First-principles data

Compound	Symmetry	Case	Theory	Result	observed
Mn₂Na₂OS₂	I4/mmm	-	r²SCAN+rVV10	site magnetic moment (max.) 3.91 μB; Js 0.00 T; energy of the lowest non-ferromagnetic order relative to the ferromagnetic state -164 meV per magnetic atom	-
lithium indium diselenide	P3̄m1	-	HSEsol	average volume per atom 21 Å³ per atom	-
CdAg₂SiS₄	Pmn2₁	-	HSE06	magnetization M 0.0 μ_B/atom	-
ordered Cs₀.₅Rb₀.₅Se	Imm2	-	HSE06	theoretical lowest direct bandgap 2.42 eV	-
Mg₇Tb	R3̄m	nonmagnetic calculation	PBE	G 12 GPa; Young's modulus of elasticity 33 GPa	-
RhTl₂NaF₆	Fm3̄m	-	r2SCAN	theoretical energy band gap 2.4 eV	-
La₂PH₃	P3̄m1	-	r²SCANh	average volume per atom 16 Å³ per atom	-
Co₆LiSbN₂	Fm3̄m	-	r2SCAN	average volume per atom 11 Å³ per atom	-
PbCsPS₄	Pnma	-	PBEsol	magnetization M 0.0 μ_B/atom	-
Zn₄NaSb₃	R3̄m	-	PBE	average volume per atom 25 Å³ per atom	Zn4NaSb3 (P63/mmc): volume 24.94 Å³/atom (295 K, diffraction)
CsCu2Cl3	Cmcm	-	r²SCAN+rVV10	ρ_calc 4.15 g cm⁻³; cohesive energy per atom 3.37 eV/atom	-
Zn₃Li₂NaP₃	R3m	-	r²SCAN+rVV10	average volume per atom 16 Å³ per atom	-